Calculated properties

[r2SCAN] Pb4S7O (P1): V/N = 25.5 Å³ per atom
[r2SCAN] La₂ZnAgGe₂ (P-6m2): V/N = 23.9 Å³ per atom
[PBEsol] LaYIr₂B₂N₂ (P4mm): V/N = 13.3 Å³ per atom
[BLYP] ordered Mg₀.₅Zn₀.₅O (P-4m2), +2% uniaxial strain along [001]: V/N = 12.8 Å³ per atom
[r2SCAN] BaIn₄GeSi₂ (P4/mmm): V/N = 26.1 Å³ per atom
[PBEsol] indium metal (In) (R-3m): V/N = 32.2 Å³ per atom; vs measured: In (I4/mmm): volume 25.49 Å³/atom (diffraction)
[WC] Sc₂InAlN₄ (P3m1): V/N = 13.6 Å³ per atom
[r²SCAN+rVV10] Fe2BC (Amm2): V/N = 8.3 Å³ per atom
[PET-OMat-S (machine-learned potential)] Sc₃Co₆AlIn₂ (C2/m): V/N = 14.5 Å³ per atom
[r2SCAN] Cr₄Ru (I4/m), +2% biaxial strain in the (001) plane: V/N = 12.1 Å³ per atom
[SCAN+rVV10] ZnIn₂SiO₆ (R-3): V/N = 10.3 Å³ per atom
[LDA] ZnPbTe₂ (P-4m2): V/N = 34.8 Å³ per atom
[r²SCAN+SOC] Na2TlCl3 (Immm): V/N = 26.2 Å³ per atom
[GFN1-xTB (tight binding)] zinc-blende boron monophosphide (F-43m): V/N = 12.0 Å³ per atom; vs measured: volume 11.77 Å³/atom (diffraction)
[HSE12s] BaGeO (R-3m): V/N = 27.4 Å³ per atom
[PET-OMat-S (machine-learned potential)] BaCo2Si2 (I4/mmm): V/N = 19.0 Å³ per atom